{"formula": "ZrNiIr", "sg": "Imma", "xc": "GGA-PBEsol", "compression modulus [GPa]": 231}
{"formula": "Hf6In2N", "sg": "Fm-3m", "case": "(111) surface", "xc": "r²SCAN", "remark": "on (111), next to Hf, at a higher saddle than the lowest, with the bond at 1.08 Å", "r2SCAN transition-state energy for H2 dissociation [eV]": -0.46}
{"formula": "NdCoAsH", "sg": "P4/nmm", "xc": "r²SCAN", "density [g/cm^3]": 7.61, "energy above the convex hull of competing phases [meV/atom]": 72, "density of states at the Fermi level [per eV per atom]": 0.46}
{"formula": "Bi15InV16O64", "sg": "I-4m2", "xc": "r²SCAN", "density [g/cm^3]": 6.21, "energy above the convex hull of competing phases [meV/atom]": 8, "cohesive energy per atom [eV per atom]": 5.17}
{"formula": "BiInSe3", "sg": "R3m", "xc": "G0W0 with spin-orbit coupling", "theoretical electronic band gap [eV]": 0.56, "expt.": "BiInSe3 (alloy, R-3m): band gap = 0.85 eV (film, optical)"}
{"formula": "PdSiSe3", "sg": "C2/m", "case": "Na_i", "xc": "the study of a defect (r2SCAN+rVV10, against HSE06's band edges)", "defect formation energy at mid-gap under the most favorable growth conditions [eV]": 0.64, "formation energy of the interstitial with the Fermi level at midgap, referenced to the pure element [eV]": -1.54}
{"formula": "Th2ScGa2", "sg": "P4/mbm", "xc": "r²SCAN", "volume [Å^3/atom]": 25.4}
{"formula": "alpha-SrSiO3", "case": "(10-1) surface", "xc": "r²SCAN", "VBM depth below vacuum [eV]": 6.49}
{"formula": "AgBi5Nb4O18", "sg": "Cm", "xc": "HSE", "theoretical direct gap E_g^dir [eV]": 3.74, "bandgap calculated with spin–orbit coupling (SOC) [eV]": 3.27}
{"formula": "LiIrO3", "sg": "Pmma", "case": "NM calculation", "xc": "r²SCAN", "density [g/cm^3]": 7.98, "cohesive energy per atom [eV per atom]": 4.69, "density of states at the Fermi level [per eV per atom]": 0.509}
{"formula": "ZnCoFe4O8", "sg": "R3m", "xc": "r²SCAN", "density [g/cm^3]": 5.36, "energy above the convex hull of competing phases [meV/atom]": 19, "cohesive energy per atom [eV per atom]": 4.99}
{"formula": "SrCu4Al2", "sg": "I4/mcm", "xc": "r²SCAN", "formation energy per atom [eV per atom]": -0.24}
{"formula": "Y4Mg3In", "sg": "Im-3m", "xc": "r²SCAN", "compression modulus [GPa]": 50}
{"formula": "La18Mn8SiSb36", "sg": "C2", "xc": "r²SCAN", "compression modulus [GPa]": 56}
{"formula": "Ba2Pd7ZnP3", "sg": "I-4m2", "xc": "r²SCAN", "density [g/cm^3]": 8.10, "energy above the convex hull of competing phases [meV/atom]": 46, "cohesive energy per atom [eV per atom]": 4.16, "density of states at the Fermi level [per eV per atom]": 0.48}
{"formula": "Ca16SnGe15N32", "sg": "I-4", "xc": "r2SCANh", "bandgap calculated with spin–orbit coupling (SOC) [eV]": 3.90, "density [g/cm^3]": 4.51, "energy above the convex hull of competing phases [meV/atom]": 15}
{"formula": "La2Fe2Ge2N", "sg": "C2/m", "xc": "r²SCAN", "total magnetic moment per atom [μB/atom]": 0.00}
{"formula": "Mg6Ni16Si7", "sg": "Fm-3m", "xc": "r2SCAN+rVV10", "elongation ratio of the Wulff shape": 1, "flatness of the equilibrium crystal habit": 1, "weighted surface energy of the Wulff shape [J m-2]": 2.19, "E_f of a 5 nm nanoparticle [eV per atom]": -0.330, "ECS sphericity": 0.97}
{"formula": "Ba3O2", "sg": "I4_1md", "xc": "r2SCAN+rVV10", "density [g/cm^3]": 4.05, "energy above the convex hull of competing phases [meV/atom]": 85, "cohesive energy per atom [eV per atom]": 4.65, "density of states at the Fermi level [per eV per atom]": 0.18}
{"formula": "TaB", "sg": "Cmcm", "case": "(131) surface", "xc": "r²SCAN", "vacuum work function [eV]": 3.72, "expt.": "TaB (Cmcm): work function = 2.9 eV"}
{"formula": "La8GaAl7O24", "sg": "Pm-3m", "xc": "HSE", "volume [Å^3/atom]": 10.9}
{"formula": "Ta3Cr3N", "sg": "Fd-3m", "xc": "r2SCAN+rVV10", "largest local moment [Bohr magnetons]": 0.73, "saturation magnetisation μ_0M_s [T]": 0.10, "magnitude of the spin polarisation P at the Fermi energy [%]": 53}
{"formula": "Co2MnGe", "sg": "Cmcm", "xc": "r²SCAN", "formation energy per atom [eV per atom]": -0.22, "expt.": "Co2MnGe (Fm-3m): formation enthalpy = -126.4 kJ/mol, or -0.3275 eV/atom (powder, 298 K, high-temperature direct synthesis calorimetry)"}
{"formula": "CaBiTaO5", "sg": "Pbca", "case": "(011) surface", "xc": "r²SCAN", "remark": "perhaps lowered by a distortion", "surface energy per unit area [J m-2]": 0.89}
{"formula": "LaAg2Ga3", "sg": "P6/mmm", "xc": "r²SCAN", "density [g/cm^3]": 7.89, "energy above the convex hull of competing phases [meV/atom]": 98, "cohesive energy per atom [eV per atom]": 3.41, "density of states at the Fermi level [per eV per atom]": 0.29}
{"formula": "RbK2ScV2O8", "sg": "P-3m1", "case": "(0001) surface", "xc": "band alignment in G0W0 (on r2SCAN's bands)", "E_vac − E_VBM (G0W0, lowest-energy surface) [eV]": 7.36, "G0W0 electron affinity of the most stable surface [eV]": 1.70}
{"formula": "Ti4Nb3Mo2", "sg": "P-1", "xc": "GGA-PBEsol", "formation energy per atom [eV per atom]": -0.04}
{"formula": "Fe2Co5", "sg": "C2/m", "case": "Cu at infinite dilution", "xc": "r²SCAN", "enthalpy of dissolution per Cu atom [eV]": 0.42, "heat of solution of copper at its solubility limit [eV]": 0.42, "misfit volume of Cu [Å³]": -0.4, "ΔH_sol(saturation) − ΔH_sol(elemental reference) [eV]": 0.00}
{"formula": "Mg3Pt5", "sg": "Cmmm", "xc": "r2SCAN+rVV10", "formation energy per atom [eV per atom]": -0.74}
{"formula": "BaTiF6", "sg": "R-3m", "xc": "HSE", "theoretical electronic band gap [eV]": 6.71}
{"formula": "Mg4ZnSe5", "sg": "Cmc2_1", "case": "(100) surface", "xc": "r2SCAN+rVV10", "surface energy per unit area [J m-2]": 0.57}
{"formula": "Ti2N", "sg": "Cmcm", "case": "(001) surface", "xc": "GGA-PBEsol", "surface energy per unit area [J m-2]": 2.12}